First-principles data

Compound	Symmetry	System	Theory	Remark	Result	measured
KLiTa2O6	R3	-	DFT (PBEsol)	-	bulk elastic modulus 55 GPa	-
2H-aluminium phosphide	-	-	HSE06 hybrid DFT	-	calculated band gap 2.68 eV	AlP (phase not stated): band gap = 2.45 eV (approximate)
β-cristobalite silicon dioxide	Fd-3m	external pressure of 4.5 GPa	DFT (PBEsol)	-	electron effective mass m* 0.61 m0	SiO2 (amorphous): electron mass = 0.5 m_e (film, tunnelling effective mass, thermally grown thin oxide, Fowler-Nordheim tunnelling)
SrMgTi2O6	I4mm	-	DFT (PBE)	-	ΔEf -2.96 eV/atom	-
In3ScO6	R-3	R-3-ordered, unlike-pair fraction 50%	MACE-MPA-0 (machine-learned potential)	-	bulk elastic modulus 158 GPa	-
GeSi2O6	C2	+1% biaxial strain in the (001) plane	PET-OMat-S (machine-learned potential)	-	mean atomic volume 13.9 Å³/atom	-
fcc elemental silver	-	-	r2SCAN+SOC	-	mean atomic volume 17.3 Å³/atom	volume = 17.06 Å³/atom (diffraction)
W2TeO9	Cmmm	uniaxial strain ε = -3.6% along [100]	DFT (PBE)	doubtful	electron effective mass m* 0.26 m0	-